We ran DFT (r2SCAN) on BaHf4S8 (R-3m) and found that its formation energy is -1.94 eV/atom.
In experiments on BiF3 (cubic, Fm-3m), the formation enthalpy is -904 kJ/mol, or -2.34 eV/atom. When bismuth fluoride (R-3) is calculated with r2SCAN+rVV10, the formation energy is -2.55 eV/atom.
We ran r2SCAN+rVV10 on calcium chloride iodide (Pnma) and found that its formation energy is -2.28 eV/atom.
We ran r2SCAN+U on Mn5(HPO4)2(PO4)2·4H2O (C2/c) and found that its formation energy is -1.94 eV/atom.
When Nb3Re (Fm-3m) is calculated with DFT-PBEsol, the formation energy is -0.20 eV/atom.
We ran DFT (r2SCAN) on NaCl-type manganese mononitride and found that its formation energy is -0.59 eV/atom.
We ran DFT (r2SCAN) on SiS4 (I-42d) and found that its formation energy is -0.31 eV/atom.
We ran r2SCAN+rVV10 on LiBaBi (Pnma) and found that its formation energy is -1.03 eV/atom.
We ran DFT (r2SCAN) on NaCa3Be2Si2S2 (R-3m) and found that its formation energy is -1.02 eV/atom.
When LiNiO2 (R-3m) is measured, the formation enthalpy is -593.2 kJ/mol (powder, 298 K, high-temperature oxide melt drop solution calorimetry). We ran DFT (r2SCAN) on lithium nickelate (C2/m) and found that its formation energy is -1.55 eV/atom.
When KSn2I4Br (I4/mcm) is calculated with r2SCAN+rVV10, the formation energy is -0.89 eV/atom.
We ran DFT (LDA) on Re3Tc (P63/mmc) and found that its formation energy is 0.00 eV/atom.
When Cs2GaReO6 (P-1) is calculated with DFT (r2SCAN), the formation energy is -1.98 eV/atom.
When Fe2RuAl (F-43m) is calculated with DFT (r2SCAN), the formation energy is -0.26 eV/atom.
When LaCuP2 (I4/mmm) is calculated with r2SCAN+rVV10, the formation energy is -1.00 eV/atom.
We ran DFT (r2SCAN) on Rb3Au3Sb2 (R-3m) and found that its formation energy is -0.55 eV/atom.
We ran DFT (r2SCAN) on InZrCl4F (C2/m) and found that its formation energy is -2.14 eV/atom.
When Au4Sn5 (Imm2) is calculated with r2SCAN+rVV10, the formation energy is -0.05 eV/atom.
We ran r2SCAN+rVV10 on Y3IrI2Br (P21/m) and found that its formation energy is -1.40 eV/atom.
When NbCoP2 (P-6m2) is calculated with DFT (r2SCAN), the formation energy is -0.77 eV/atom.
We ran r2SCAN+U on nickel tetrafluoride (I4_1md) and found that its formation energy is -1.41 eV/atom.
When Nb4WRe2Ru (I4/mmm) is calculated with DFT (r2SCAN), the formation energy is -0.28 eV/atom.
When KBa3Bi4O12 (Pmm2) is calculated with DFT (r2SCAN), the formation energy is -1.83 eV/atom.
We ran DFT (r2SCAN) on calcium-intercalated graphite (CaC6) and found that its formation energy is -0.06 eV/atom.